First-principles data

formula & space group & case & experiment & theory & remark & result \\
\hline
Al2CuIr & P63mc & - & - & DFT-HSE06 & - & volume 14.6 Å^3/atom \\
GeHfSe4 & I41/a & - & - & r2SCAN+D3(BJ) & - & theoretical E_gap 0.00 eV \\
ZrIr2Ga & I4/mmm & - & - & DFT-PBEsol & - & formation energy per atom -0.76 eV atom⁻¹ \\
In3AlNAs3 & Cm & - & - & DFT-r2SCAN & - & formation energy per atom -0.30 eV atom⁻¹ \\
L12 Rh3V & - & uniaxial strain ε = +1.5% along [111] & unstrained Rh3V (Pm-3m): volume 13.55 Å³/atom (diffraction) & DFT-PBEsol & - & volume 13.4 Å^3/atom \\
MgTe & F-43m & -3% (111) biaxial strain & unstrained MgTe (F-43m): band gap 3.5 eV (quoted in the Experimental column of Table 1) & DFT-HSE06 & - & theoretical E_gap 3.24 eV \\
MoW & R3 & - & - & LAK & - & N(E) within ~0.2 eV of EF 0.347 states/eV per atom \\
TiTaNbAl & F-43m & - & - & DFT (LDA) & - & incompressibility 170 GPa \\
Mo4O16Pb3Sn & R3 & - & - & DFT-HSE06 & - & theoretical E_gap 4.43 eV \\
Pb5SnS4Se2 & P-3m1 & +2.4% biaxial strain in the (11-20) plane & - & DFT-PBEsol & without LO-TO splitting & top zone-centre optical mode 221 cm⁻¹ \\
CsHgNaSe2 & I-4m2 & - & - & PET-OMat-S+D3(BJ) (machine-learned potential) & - & volume 30.0 Å^3/atom \\
TaW3 & Cmcm & - & - & DFT-r2SCAN & - & electron-phonon coupling strength λ 0.168; conduction-electron mean free path at 300 K 26.20 nm \\
SrCu2GeP & I4mm & - & - & MACE-MPA-0 (machine-learned potential) & - & volume 17.8 Å^3/atom \\
GaIn3PSb3 & Pm & applied [001]–[010] shear of +1.5% & - & DFT-r2SCAN & - & energy relative to the unstrained structure 0.583 meV atom⁻¹; tangential stress 0.408 GPa \\
CdInPS & R3m & uniaxial strain ε = -2.4% along [0001] & - & PET-OMAD-S (machine-learned potential) & - & volume 24.8 Å^3/atom \\
PtS4Sn & P-3m1 & - & - & PBEsol on HSE06 bands with spin–orbit coupling & - & directionally averaged electron mobility at 300 K 101.8 cm² V⁻¹ s⁻¹; electron mobility (⊥ c, 300 K) 119.0 cm² V⁻¹ s⁻¹; electron mobility (∥ c, 300 K) 67.44 cm² V⁻¹ s⁻¹; electron mobility μe in the loading direction at T = 300 K 119.0 cm² V⁻¹ s⁻¹; average μe perpendicular to the stress direction at T = 300 K 93.22 cm² V⁻¹ s⁻¹; direction-averaged hole drift mobility at 300 K 14.70 cm² V⁻¹ s⁻¹ \\